First-principles data

Formula	Symmetry	Case	Theory	Remark	Result	lab value
cuprite Cu2O(111) surface	-	d_slab = 5.0 Å	hybrid DFT (HSE06)	-	theoretical band gap 1.99 eV	bulk Cu2O (Pn-3m): band gap = 2.1 eV (298 K)
dolomite CaMgC2O6	R-3	-	DFT (PBEsol)	-	volume 10.6 Å³/atom	volume = 10.67 Å³/atom (297 K, diffraction)
monoclinic MoVS3Te	No. 6	-	PBE+D3(BJ)	doubtful	density of states within about 0.4 eV of the Fermi level 0.505 states/eV per atom; spin polarisation near the Fermi level -5.70 %	-
NiO	R-3m	neutral O vacancy, 28-atom cell, O-rich	DFT (PBEsol)	-	formation energy 2.45 eV	-
rhombohedral CaHfAs2	No. 166	zirconium replacing hafnium, biaxial ε∥ = -0.5% in (0001) ({111} in cubic indices), 1/7 substitution	DFT (PBE)	-	density of states within about 0.4 eV of the Fermi level 0.172 states/eV per atom	-
trigonal Cd3Hg3S2Se4	No. 156	-	DFT (PBEsol)	-	elastic constant C33 85.31 GPa; elastic constant C44 12.44 GPa; Poisson's ratio (Hill average) 0.377	-
orthorhombic GaB2As3(100) surface	No. 44	d_slab = 3.6 Å	PBE0@PBE	-	theoretical smallest direct gap 3.102 eV	-
Li4Si3GeO10	P1	-	DFT (LDA)	-	volume 11.3 Å³/atom	-
TaNb2P3	P-6m2	(11-20) surface, 10.0 Å film	DFT (PBE)	-	work function 4.05 eV	-
double perovskite Sr2CaTeO6	-	nitrogen replacing oxygen (site 3 of 3), dopant: N, 8.33%	mBJ	-	theoretical gap between filled and empty levels 3.455 eV	-
monoclinic AlPO4	No. 4	-	DFT (PBE)	-	formation energy -2.56 eV/atom	AlPO4 (phase not stated): formation enthalpy = -1733.8 kJ/mol (single crystal, 298 K)
hexagonal BaTaS3(10-10) surface	No. 194	d_slab = 17.6 Å	DFT (PBE)	-	density of states within about 0.2 eV of the Fermi level 0.297 states/eV per atom	-